At the PBEsol0 level, cubic Tl2SnCl6 (thallium hexachlorostannate) (Fm-3m, no. 225) (-3.6% (001) biaxial strain, out-of-plane dimension fixed) shows a calculated smallest direct gap of 4.169 eV. According to PET-OMAD-S (machine-learned potential), Ti4CoAlN2 (P-6m2) (at 4.5 GPa) has a V/N of 11.7 Å³ per atom. At the r²SCAN level, tetragonal Pb4SeSTe2 (P4/mmm, no. 123) (shear strain of +3% between the [001] and [110] directions) shows an average nearest-neighbour interatomic distance of 3.164 Å, a minimum distance from S to its nearest neighbors of 3.164 Å and a longest center-to-vertex distance in the S coordination polyhedron of 3.168 Å. According to MACE-MPA-0 (machine-learned potential), orthorhombic SrYCoO4 (Cmcm, no. 63) (Amm2 site ordering, fraction of unlike pairs = 78%) has a V/N of 12.6 Å³ per atom. According to GFN1-xTB (tight binding), Sn2PbSi5 (Cmm2) has a V/N of 25.6 Å³ per atom. At the GGA-PBE level, Cu2AlSb (Pmn21) (on the lattice of Ni2AlSb) shows an average DOS within approximately ±0.2 eV of the Fermi level of 0.357 states/eV per atom. According to GGA-PBE, t-hafnia has an ε_s of 135.3. As measured, HfO2 (phase not stated) has a static permittivity of 25 (298 K). At the GW (G0W0@PBE) level, trigonal K2PdC2 (P-3m1, no. 164) (in the unit cell of Rb2PdC2) shows a calculated energy band gap of 1.74 eV. When K2PdC2 (P-3m1) is measured, the optical gap is 2.55 eV (at the absorption edge's inflection point, at an unstated temperature, by diffuse reflectance, on a powder). At the GGA-PBE level, Sb (Fm-3m) shows a V/N of 27.5 Å³ per atom. As measured, it has a volume of 24.49 Å³/atom (diffraction). According to LDA, hexagonal Mn9InGa2 (P-62m, no. 189) ((0001) biaxial strain, ε = -1%) has a net magnetization of 0.29 Bohr magnetons per atom. At the GGA-PBEsol level, rhombohedral ScAlO3 (scandium aluminate) (R32, no. 155) ((11-20) biaxial strain, ε = -1.5%) (remark: doubtful) shows an electron effective mass of 1.74 m0. At the HSE level, a 2D slab of PtS2 (platinum(IV) sulfide) shows a calculated smallest direct gap of 2.924 eV. At the LDA level, TiWO5 (I4mm) (remark: doubtful: it includes the strain energy of another functional's geometry) shows a formation energy from the elements of -2.72 eV/atom. At the GGA-PBE level, MgCdZnO3 (P3m1) (+0.75% uniaxial strain along [1-100]) shows a lattice parameter along the a axis of 3.153 Å, a c-axis lattice parameter of 7.782 Å, a density of 6.233 g/cm³, an average nearest-neighbour interatomic distance of 2.189 Å, a minimum distance from Mg to its nearest neighbors of 2.147 Å and a longest center-to-vertex distance in the Mg coordination polyhedron of 2.174 Å. According to PET-OMAD-S (machine-learned potential), TiPd2Zn (P4/mmm) (+2% biaxial strain in the (001) plane) has a V/N of 14.9 Å³ per atom. According to GGA-PBE, tetragonal ReMoO6 (P4/mmm, no. 123) ((001) biaxial strain, ε = +2%) has an average DOS within approximately ±0.2 eV of the Fermi level of 0.167 states/eV per atom, an E_strained − E_unstrained of 20.05 meV atom⁻¹ and a direction-averaged in-plane stress σ_ip (positive for tension) of 11.04 GPa.